DFT results

Compound  Symmetry  Case  experiment  Method  Remark  Result
PbMnTi2O6  P4/mmm, no. 123  -  -  MACE-MPA-0 (machine-learned potential)  -  elastic stiffness constant C11 263.7 GPa; elastic stiffness constant C12 144.2 GPa; elastic stiffness constant C13 116.0 GPa; elastic stiffness constant C33 285.7 GPa; elastic stiffness constant C44 -2.41 GPa
zinc-blende InSb  F-43m  -  C11 = 64.7 GPa (single crystal, 298 K), C12 = 36.65 GPa (zincblende, single crystal, 298 K), C44 = 30.2 GPa (single crystal, 300 K)  CHGNet 0.3.0 (machine-learned potential)  -  elastic stiffness constant C11 38.84 GPa; elastic stiffness constant C12 39.44 GPa; elastic stiffness constant C44 -0.41 GPa
Fe3AlSi  Pm-3m, no. 221  -  -  PET-OMat-S (machine-learned potential)  -  elastic stiffness constant C11 298.9 GPa; elastic stiffness constant C12 -15.91 GPa; elastic stiffness constant C44 -0.83 GPa
LuSbN2F2  P-4m2, no. 115  -  -  PET-MAD-S 1.6 (machine-learned potential)  -  elastic stiffness constant C11 240.5 GPa; elastic stiffness constant C12 122.1 GPa; elastic stiffness constant C13 51.09 GPa; elastic stiffness constant C33 164.4 GPa; elastic stiffness constant C44 -32.76 GPa
TaWCo6  P-6m2, no. 187  -  -  EAM (force field)  -  elastic stiffness constant C11 128.0 GPa; elastic stiffness constant C12 388.1 GPa; elastic stiffness constant C13 144.1 GPa; elastic stiffness constant C33 355.1 GPa; elastic stiffness constant C44 47.15 GPa
ordered Ca0.5Sr0.5O  P4/mmm, no. 123  -  -  PET-OMat-S (machine-learned potential)  doubtful: the cell is unstable against strain in DFT  elastic stiffness constant C11 224.0 GPa; elastic stiffness constant C12 90.48 GPa; elastic stiffness constant C13 -24.58 GPa; elastic stiffness constant C33 121.4 GPa; elastic stiffness constant C44 -26.47 GPa
SrFCl  P4/nmm, no. 129  lattice parameters set to BaFCl values  -  PET-OMat-S (machine-learned potential)  -  elastic stiffness constant C11 38.89 GPa; elastic stiffness constant C12 4.53 GPa; elastic stiffness constant C13 8.79 GPa; elastic stiffness constant C33 -9.95 GPa; elastic stiffness constant C44 4.89 GPa
AuSbO2  P3m1, no. 156  -  -  MACE-MPA-0 (machine-learned potential)  -  elastic stiffness constant C11 96.89 GPa; elastic stiffness constant C12 84.95 GPa; elastic stiffness constant C13 63.03 GPa; elastic stiffness constant C33 -15.09 GPa; elastic stiffness constant C44 -42.93 GPa
PbHgS2  R-3m, no. 166  -  -  SevenNet-l3i5 (machine-learned potential)  -  elastic stiffness constant C11 74.93 GPa; elastic stiffness constant C12 73.12 GPa; elastic stiffness constant C13 54.95 GPa; elastic stiffness constant C33 93.06 GPa; elastic stiffness constant C44 -0.53 GPa
Co  Im-3m, no. 229  -  -  DFT (PBEsol)  doubtful: the cell is unstable against strain in DFT  elastic stiffness constant C11 200.6 GPa; elastic stiffness constant C12 252.7 GPa; elastic stiffness constant C44 151.6 GPa
CdSnPSb  R3m, no. 160  -  -  PET-OMAD-S (machine-learned potential)  -  elastic stiffness constant C11 48.91 GPa; elastic stiffness constant C12 54.77 GPa; elastic stiffness constant C13 34.75 GPa; elastic stiffness constant C33 78.12 GPa; elastic stiffness constant C44 15.34 GPa
ZrSiC2  R3m, no. 160  -  -  DFT (PBEsol)  doubtful: the cell is unstable against strain in DFT  elastic stiffness constant C11 283.1 GPa; elastic stiffness constant C12 93.53 GPa; elastic stiffness constant C13 96.90 GPa; elastic stiffness constant C33 362.5 GPa; elastic stiffness constant C44 -18.18 GPa
BaLa2FeO6  R-3, no. 148  -  -  PET-OMat-S (machine-learned potential)  -  elastic stiffness constant C11 101.9 GPa; elastic stiffness constant C12 157.9 GPa; elastic stiffness constant C13 16.71 GPa; elastic stiffness constant C33 70.40 GPa; elastic stiffness constant C44 -108.8 GPa
LiCuB2Si2  P-3m1  -  -  PET-OMat-S (machine-learned potential)  -  elastic stiffness constant C11 -188.4 GPa; elastic stiffness constant C12 592.5 GPa; elastic stiffness constant C13 15.77 GPa; elastic stiffness constant C33 88.38 GPa; elastic stiffness constant C44 -273.9 GPa
delafossite CuAlO2  R-3m, no. 166  -  -  rigid-ion Morse (force field)  -  elastic stiffness constant C11 288.9 GPa; elastic stiffness constant C12 107.0 GPa; elastic stiffness constant C13 52.40 GPa; elastic stiffness constant C33 779.6 GPa; elastic stiffness constant C44 -28.66 GPa
PbMgS2  P3m1, no. 156  -  -  PET-OMat-S (machine-learned potential)  -  elastic stiffness constant C11 51.97 GPa; elastic stiffness constant C12 27.67 GPa; elastic stiffness constant C13 28.48 GPa; elastic stiffness constant C33 60.94 GPa; elastic stiffness constant C44 -9.59 GPa
InAlSe3  P63/mmc  on the lattice of InAlS3  -  DFT (PBEsol)  -  elastic stiffness constant C11 143.7 GPa; elastic stiffness constant C12 153.2 GPa; elastic stiffness constant C13 89.39 GPa; elastic stiffness constant C33 240.9 GPa; elastic stiffness constant C44 39.57 GPa
LiAsO2  P4mm, no. 99  -  -  MACE-MPA-0+D3(BJ) (machine-learned potential)  doubtful: it relaxed to a cell whose proportions differ from the given one's by over 8%  elastic stiffness constant C11 66.40 GPa; elastic stiffness constant C12 131.5 GPa; elastic stiffness constant C13 16.86 GPa; elastic stiffness constant C33 36.24 GPa; elastic stiffness constant C44 -10.16 GPa
PbTiO3  R3m, no. 160  -  -  MACE-MPA-0 (machine-learned potential)  doubtful: the cell is unstable against strain in DFT  elastic stiffness constant C11 222.7 GPa; elastic stiffness constant C12 81.05 GPa; elastic stiffness constant C13 39.60 GPa; elastic stiffness constant C33 172.9 GPa; elastic stiffness constant C44 -19.06 GPa
CuSbSe2  R3m, no. 160  -  -  PET-OMat-S (machine-learned potential)  -  elastic stiffness constant C11 22.56 GPa; elastic stiffness constant C12 57.17 GPa; elastic stiffness constant C13 39.35 GPa; elastic stiffness constant C33 71.46 GPa; elastic stiffness constant C44 -69.91 GPa
Au2PtSn  Fm-3m, no. 225  -  -  SevenNet-0 (machine-learned potential)  -  elastic stiffness constant C11 77.38 GPa; elastic stiffness constant C12 124.5 GPa; elastic stiffness constant C44 0.29 GPa
CsAg3O2  P-3m1  -  -  MACE-MPA-0 (machine-learned potential)  -  elastic stiffness constant C11 26.60 GPa; elastic stiffness constant C12 14.01 GPa; elastic stiffness constant C13 3.70 GPa; elastic stiffness constant C33 16.60 GPa; elastic stiffness constant C44 1.53 GPa
Sn2ZnTe3  P-3m1, no. 164  -  -  SevenNet-0 (machine-learned potential)  -  elastic stiffness constant C11 37.73 GPa; elastic stiffness constant C12 50.20 GPa; elastic stiffness constant C13 35.25 GPa; elastic stiffness constant C33 65.74 GPa; elastic stiffness constant C44 7.35 GPa
CaC2-type BaC2  -  -  -  DFT (PBE)  doubtful: the cell is unstable against strain in DFT  elastic stiffness constant C11 68.28 GPa; elastic stiffness constant C12 27.66 GPa; elastic stiffness constant C13 14.40 GPa; elastic stiffness constant C33 137.7 GPa; elastic stiffness constant C44 -7.62 GPa